Calculated properties

- AuFe₄Nb₅ in P4/mmm, #123: DFT-r2SCAN (remark: doubtful) formation energy from the elements 0.04 eV atom⁻¹
- Mn₂Np in Fd-3m, #227: SOGGA11 net magnetization 0.33 μ_B/atom [measured: Mn2Np (cubic Laves phase (MgCu2 type), Fd-3m): saturation moment per atom = 0.13 μB (magnetization)]
- B₅P₂AsSb₂ in R3m, #160, R3m-type order, 12% pairs of dissimilar atoms: DFT-HSE06 density 4.996 g cm⁻³, average distance from each atom to its closest neighbor 2.036 Å, unit-cell parameter a 3.440 Å, c lattice constant 84.55 Å
- ReW₃O₁₂ in Cm, #8: DFT-r2SCAN formation energy from the elements -2.13 eV atom⁻¹
- HfTi2Cr2N5 in R3m: DFT-HSE06 net magnetization 0.53 μ_B/atom
- Sn₂MnZr₄Hf₂ in Amm2, #38: MACE-MPA-0 (machine-learned potential) (remark: doubtful: it relaxed to a cell whose proportions differ from the given one's by over 8%) isotropic shear modulus μ (Hill approximation) 45.30 GPa, aggregate Young's modulus Y (VRH) 118.0 GPa, Hill-averaged Poisson ratio 0.302, polycrystalline longitudinal sound velocity 4.269 km s⁻¹, speed of sound (shear waves, polycrystal) 2.273 km s⁻¹, elastic Debye temperature θ_D 272.6 K
- VAg₃Sc₃Te₈ in R-3m, #166: HISS calculated electronic band gap 0.00 eV
- Co₄Mn₃Ge in P4/mmm, #123: SevenNet-l3i5 (machine-learned potential) (remark: doubtful: it relaxed to a cell whose proportions differ from the given one's by over 8%) bulk elastic modulus 145 GPa
- Tl2SnBr6 in Fm-3m, on the lattice of Tl2SnCl6: DFT-r2SCAN calculated electronic band gap 1.25 eV
- Co₄NbTa in P-3m1, #164, P-3m1-type order, 38% pairs of dissimilar atoms: DFT-HSE06 calculated electronic band gap 0.00 eV
- PbTi2SnO6 in Fm-3m: SevenNet-l3i5 (machine-learned potential) isotropic shear modulus μ (Hill approximation) 85.02 GPa, aggregate Young's modulus Y (VRH) 219.4 GPa, elastic stiffness constant C11 291.2 GPa, elastic stiffness constant C12 115.9 GPa, elastic stiffness constant C44 83.30 GPa, Hill-averaged Poisson ratio 0.290
- Al₂PdPt₃Y₂ in P3m1, #156, uniaxial strain ε = -0.5% along [0001]: vdW-DF2 electronic DOS in a window of about ±0.2 eV centered on the Fermi energy 0.513 states/eV per atom, strain energy 0.144 meV atom⁻¹, uniaxial stress σ (positive in tension) -0.438 GPa
- cadmium diarsenide in I4₁22, #98, (100) in-plane biaxial strain of +0.8%: HSEsol calculated smallest direct gap 1.393 eV
- OsCsBr₆ in R-3m, #166, at 1 GPa: DFT-r2SCAN largest single-site spin moment (m_max) 2.071 μ_B
- CuNi in Pm-3m, #221, same cell size and shape as IrCu: DFT-r2SCAN net magnetization 0.22 μ_B/atom
- Ni₈Pt₂Pd in C2/m, #12: SevenNet-0 (machine-learned potential) V/N 12.2 Å3/atom
- Sc3Ni2Cu in P-3m1, -2.4% biaxial strain in the (0001) plane: PET-OMAD-S (machine-learned potential) V/N 15.2 Å3/atom
- GaMo in I4₁/amd, #141: vdW-DF-C09 (remark: doubtful: it includes the strain energy of another functional's geometry) formation energy from the elements 0.18 eV atom⁻¹
- Hf2ZrCo3 in P4/mmm: PBEsol+SOC (remark: doubtful) net magnetization 0.23 μ_B/atom
- ScNaTe₂ in R-3m, #166: DFT-PBEsol bulk elastic modulus 35 GPa
- CuFeTa₂ in P4/mmm, #123, same cell size and shape as Hf₂FeCu: r²SCAN-L electronic DOS in a window of about ±0.2 eV centered on the Fermi energy 0.840 states/eV per atom, spin polarization P close to the Fermi level 38.36 %, largest single-site spin moment (m_max) 1.563 μ_B
- AlFe₃Ge₂ in P6/mmm, #191, collinear AFM, moments changing sign from one (0001) plane to the next: PBEsol+SOC net magnetization 0.00 μ_B/atom
- FeTiSi₂ in Fm-3m, #225, same cell size and shape as MnFeSi₂: DFT-HSE06 electronic DOS in a window of about ±0.2 eV centered on the Fermi energy 0.305 states/eV per atom, spin polarization P close to the Fermi level 32.82 %, largest single-site spin moment (m_max) 1.244 μ_B
- Ni₃PtCuCo₃ in Fmmm, #69: EAM (force field) isotropic shear modulus μ (Hill approximation) 67.89 GPa, aggregate Young's modulus Y (VRH) 181.4 GPa, Hill-averaged Poisson ratio 0.336, polycrystalline longitudinal sound velocity 4.958 km s⁻¹, speed of sound (shear waves, polycrystal) 2.462 km s⁻¹, elastic Debye temperature θ_D 366.2 K
- FeTa₄P in P4/mcc, #124: DFT-r2SCAN electronic DOS in a window of about ±0.4 eV centered on the Fermi energy 0.734 states/eV per atom
- Mo₂WTaS₈ in Cm, #8, (100) in-plane biaxial strain of -1.2%: rev-vdW-DF2 electronic DOS in a window of about ±0.4 eV centered on the Fermi energy 0.289 states/eV per atom, strain energy 4.700 meV atom⁻¹, half-trace of the in-plane stress tensor (compression negative) -3.357 GPa
- Al₂Ga₃SbN₃As₃ in P31m, #157: MACE-MPA-0 (machine-learned potential) V/N 17.9 Å3/atom
- mercury chromite in I4₁/amd, #141, (100) in-plane biaxial strain of -1%: evGW0@r²SCAN calculated electronic band gap 1.89 eV
- TaRu7 in Fm-3m: MS-B86bl formation energy from the elements -0.03 eV atom⁻¹
- CHN₅O₃ in Cc, #9: DFT (LDA) V/N 10.2 Å3/atom [measured: volume = 11.22 Å³/atom (173 K, diffraction)]
- ZrCaN₂ in I-42d, #122: PET-MAD-S 1.6 (machine-learned potential) (remark: doubtful: the cell is unstable against strain in DFT) bulk elastic modulus 71 GPa
- Pd₂LaCaAs₂ in P-3m1, #164, (0001) in-plane biaxial strain of -2.25%: DFT-r2SCAN electronic DOS in a window of about ±0.2 eV centered on the Fermi energy 0.218 states/eV per atom, strain energy 18.34 meV atom⁻¹, half-trace of the in-plane stress tensor (compression negative) -6.156 GPa